Calculated properties

According to PBE0, Ga4Al4As6BiSb in Pm (remark: doubtful: it includes the strain energy of another functional's geometry) has an energy of mixing from Ga2Al2As3Sb and Ga2Al2As3Bi in the R3m structure of 10.47 meV/atom.
According to DFT-HSE06, ordered CaS₀.₈Se₀.₂(010) in C2/m (6.0 Å film) has a surface energy of 1.01 J/m².
At the DFT-r2SCAN level, a neutral Ti vacancy in TiFeSi in P-62m (27-atom cell) shows a mean outward shift of the defect site's first shell of neighbours of -0.064 Å and a largest shift of a host atom of 0.264 Å.
At the DFT-PBEsol level, TiNbNi in Ima2 shows a density of states within about 0.2 eV of the Fermi level of 1.060 states/eV per atom, a shear modulus (Hill average) of 48.13 GPa, a Young's modulus (Hill average) of 132.7 GPa, a Poisson's ratio (Hill average) of 0.378, a longitudinal speed of sound in a polycrystal of 5.721 km/s and a transverse speed of sound in a polycrystal of 2.534 km/s.
At the DFT-r2SCAN level, Ga₄N₂PAs(010) in Cm (7.1 Å film) shows a mean distance to the nearest neighbour of 2.012 Å, a distance between the film's outermost nuclei of 6.641 Å and a shortest distance between two atoms of 1.854 Å.
At the r2SCAN+SOC level, Ba₂AgCu in R3m (remark: doubtful: it includes the strain energy of another functional's geometry) shows a formation energy of -0.13 eV per atom.
According to DFT-PBEsol, TiNbSi₄(110) in F222 (8.3 Å film) has a work function of 4.27 eV.
According to DFT-HSE06, ordered AlAs₀.₆Sb₀.₄(112̄0) in R3m (6.2 Å film) has an electron affinity of 4.83 eV.
At the MACE-MPA-0 (machine-learned potential) level, YRh₂Sn in I4/mmm (remark: doubtful: it relaxed to a cell whose proportions differ from the given one's by over 8%) shows a shear modulus (Hill average) of 33.15 GPa, a Young's modulus (Hill average) of 90.82 GPa, an elastic constant C11 of 175.6 GPa, an elastic constant C12 of 67.39 GPa, an elastic constant C13 of 106.0 GPa and an elastic constant C33 of 138.1 GPa.
According to MACE-MPA-0 (machine-learned potential), V₉Ir(100) in C2/m (18.0 Å film) has a surface energy of 3.06 J/m².
According to TASK, Li₃UO₄ in I4/mmm has a calculated band gap of 0.98 eV.
At the DFT-HSE06 level, Mg₂ZnTe₃(010) in Cc (20.1 Å film) shows a surface energy of 0.30 J/m².
At the DD-r2SCANH level, Ca substituting for Ti in karrooite (MgTi2O5) in Cmcm (1 in 12) shows a calculated gap between filled and empty levels of 0.559 eV, a net spin moment of the cell of 0.000 μB and a largest spin moment on one atom of 0.554 μB.
At the PET-OMat-S (machine-learned potential) level, hcp Co shows a volume of 10.8 Å³ per atom. When it is measured, the volume is 11.08 Å³/atom (diffraction).
According to PET-OMat-S (machine-learned potential), BaCaIrZn₆ in P3m1 has a bulk modulus of 47 GPa.
According to DFT (LDA), Zr substituting for Hf in β-HfMo₂O₈ in C2/c (1 in 4) (remark: doubtful: it includes the strain energy of another functional's geometry) has a substitution energy of 0.26 eV.
At the HISS+SOC level, Pt2Ag in P21/m shows a density of states within about 0.4 eV of the Fermi level of 0.579 states/eV per atom.
At the GW (G0W0@r2SCAN) level, NaAlSe₂(110) in I4̄2d (9.4 Å film) shows a calculated band gap of 4.98 eV.
According to HISS, MgZn₅Se₄Te₂(101̄0) in P31m (12.4 Å film) has an electron affinity of 3.29 eV.
According to DFT-HSE06, Ba₂AuGa₃Al₄ in P4̄m2 has a density of states within about 0.4 eV of the Fermi level of 0.281 states/eV per atom.
According to HSEsol, Ti2Ta in P6/mmm has a calculated band gap of 0.00 eV.
According to HISS, Ba₂NiO₄(001) in I4/mmm (12.9 Å film) (remark: doubtful: the average over energy may be far from the value at the Fermi level itself, and can even change the other way) has a density of states within about 0.2 eV of the Fermi level of 0.224 states/eV per atom.
At the N12 level, NaAgF₂ in P6₃/mmc shows an onset of strong absorption (10 per μm) of 4.400 eV, a reflectance at 589 nm of 6.455 %, a refractive index at 589 nm of 1.681, an extinction coefficient at 589 nm of 0.001, a refractive index at 193 nm of 1.613 and an extinction coefficient at 193 nm of 0.546.
According to DFT (LDA), vanadium substituting for In (4-fold site) in Pt₃In₇ in Im3̄m (1 in 28) has a density of states within about 0.4 eV of the Fermi level of 0.375 states/eV per atom, a spin polarisation near the Fermi level of 25.01 % and a largest spin moment on one atom of 2.760 μB.
At the DFT-HSE06 level, SrRu2SiP in I4mm (remark: doubtful: it includes the strain energy of another functional's geometry) shows a formation energy of -0.94 eV per atom.
At the OFR2 level, Fe3Pd3PtNi2 in Cm shows a magnetic moment of 1.32 μB per atom.
At the MS-PBEl level, the (110) surface of V4Fe5Ga in P4/mmm (6.0 Å film) (remark: doubtful) shows a work function of 4.55 eV.
According to PET-OMat-S (machine-learned potential), SrHfSb₂(112̄0) in R3̄m (6.3 Å film) has a surface energy of 0.72 J/m².
According to PET-OMat-S (machine-learned potential), Ti substituting for Ta in TaMo₃ in P4/nmm (1 in 8) has a substitution energy of -0.07 eV.
At the HISS level, the (010) surface of MnFeB2 in Amm2 (4.3 Å film) (remark: doubtful: it includes the strain energy of another functional's geometry) shows a surface energy of 2.80 J/m².
According to DFT-PBEsol, the (101) surface of Y3Ge2 in P4/mbm (7.3 Å film) has a surface energy of 1.50 J/m².
At the PET-OMat-S (machine-learned potential) level, Fe substituting for Ga (3-fold site) in Sr6Ga5N in R-3c (1 in 10) shows a substitution energy of 2.34 eV.